DFT-PBE gives Co2Be7Si2 (space group Cm) a volume of 9 Å³ per atom. DFT (r2SCAN) gives CsPbBi (space group C2/c) a volume of 59 Å³ per atom. r2SCAN+rVV10 predicts that KCrSe2 (space group R-3m) has a volume of 23 Å³ per atom. r2SCAN+U predicts that Ni$_{2}$Fe$_{3}$F$_{10}$ (space group #12) has a volume of 12 Å³ per atom. r2SCAN+D4 gives Sb$_{2}$Po$_{3}$ (space group #166) a volume of 35 Å³ per atom. DFT-PBE gives U$_{2}$Si (space group #12) a volume of 19 Å³ per atom. DFT (r2SCAN) predicts that Mn$_{3}$FeIr$_{6}$ (space group #123) has a volume of 14 Å³ per atom. DFT-PBE predicts that NbWNi2B2 (space group P21/m) has a volume of 11 Å³ per atom. DFT (r2SCAN) gives LiO$_{3}$ (space group #109) a volume of 20 Å³ per atom. Experiment gives LiO3 (Imm2) a volume of 9.78 Å³/atom (diffraction). DFT (r2SCAN) predicts that NiAs-type MnO has a volume of 11 Å³ per atom. As measured, MnO (Fm-3m) has a volume of 10.98 Å³/atom (diffraction). DFT (r2SCAN) predicts that HfMnAs (space group P4/nmm) has a volume of 16 Å³ per atom. optB86b-vdW gives TlF-I a volume of 22 Å³ per atom. Measurements on TlF (P4/nmm) find a volume of 21.91 Å³/atom (diffraction).